DFT results

Compound & Symmetry & System & Functional & Result & measured \\
\hline
Sr4MnSn5O16 & C2/m & - & r2SCANh & formation energy -2.21 eV per atom & - \\
hexagonal Hf4SiN3 & P63/mmc, no. 194 & - & r²SCAN & shear modulus 121 GPa; Young's modulus 308 GPa & - \\
monoclinic Zn2As2O7 & C2/c, no. 15 & - & r²SCAN & magnetic moment 0.00 μB per atom & - \\
orthorhombic Ti4CN & Imma, no. 74 & - & r²SCAN & bulk modulus 159 GPa & - \\
Ca2ZnSi2O7 & P-421m & (101) surface & r2SCAN+rVV10 & semilocal electron affinity 1.93 eV; semilocal ionisation energy 6.62 eV & - \\
tetragonal SrZnIn2Sn intermetallic & I4mm, no. 107 & - & r2SCAN+rVV10 & elongation of the equilibrium shape 1.18; flatness of the equilibrium shape 1; mean surface energy of the equilibrium shape 0.663 J/m²; formation energy of a 5 nm particle -0.269 eV per atom; sphericity of the equilibrium shape 0.93 & - \\
rhombohedral yttrium uranium oxide (Y6UO12) & R-3, no. 148 & - & r²SCAN & energy of a vacancy of O in a face 3.59 eV & - \\
monoclinic thallium gadolinium bromide (Tl3GdBr6) & C2, no. 5 & (100) facet & r2SCAN+rVV10 & adsorption energy of CO by the try's functional -0.206 eV; length of the adsorbed CO's bond 1.125 Å & - \\
cubic SiF4 & I-43m, no. 217 & - & rev-vdW-DF2 & volume 16.1 Å³ per atom & volume = 15.83 Å³/atom (diffraction) \\
DyCuSn & P63mc & - & r²SCAN & volume 21.3 Å³ per atom & - \\
VCr2Si6 & C222 & - & r²SCAN & shear modulus 171 GPa; Young's modulus 401 GPa & - \\
LiSr4B3N6 & Im-3m & - & r²SCAN & density 3.81 g/cm³; energy above competing phases -39 meV/atom; cohesive energy 5.28 eV/atom & density = 3.797 g/cm³ (cubic, X-ray density) \\
orthorhombic SnCd2O4 & - & - & r²SCAN & volume 12.7 Å³ per atom & volume = 12.51 Å³/atom (diffraction) \\
triclinic iron gallium silicide (Fe3Ga3Si2) & P-1, no. 2 & (100) facet & r²SCAN & surface energy 1.27 J/m² & - \\
triclinic strontium niobium oxide (Sr22Nb10O47) & P1, no. 1 & - & r²SCAN & calculated band gap 3.40 eV & - \\
tetragonal MoBaO4 & - & - & r2SCAN+rVV10 & bulk modulus 68 GPa & bulk modulus = 56 GPa (scheelite, high-pressure synchrotron powder X-ray diffraction) \\
monoclinic TaLaO4 & - & - & HSE & calculated least direct gap 5.24 eV; calculated band gap with spin-orbit coupling 5.08 eV; density 7.79 g/cm³; energy above competing phases -54 meV/atom & - \\
cubic VZn6 intermetallic & Fm-3m, no. 225 & (100) facet & r2SCAN+rVV10 & surface energy 1.51 J/m² & - \\
monoclinic ZnMnO5P & C2/c, no. 15 & - & r2SCAN+U & volume 11.3 Å³ per atom & - \\
orthorhombic scandium hafnium nitride (ScHf3N) & Pmn21, no. 31 & isolated Cu solute atom & r²SCAN & heat of solution of Cu 1.47 eV; heat of solution of Cu at saturation 1.97 eV; change of volume by one atom of Cu -7.8 Å³; excess of the heat at saturation over that from the element 0.50 eV & - \\
trigonal AlCu2Se2S & P-3m1, no. 164 & spin polarisation off & HSE & density 4.66 g/cm³ & - \\
monoclinic BaPt2In3 intermetallic & C2/m, no. 12 & - & r²SCAN & density 10.04 g/cm³; energy above competing phases 47 meV/atom; cohesive energy 4.15 eV/atom; states at Fermi level 0.39 per eV per atom & - \\
triclinic Sr3HgGa8Se16O48 & P1, no. 1 & - & HSE & volume 13.9 Å³ per atom & - \\
tetragonal Al2CS & I-42d, no. 122 & - & r²SCAN & bulk modulus 121 GPa & - \\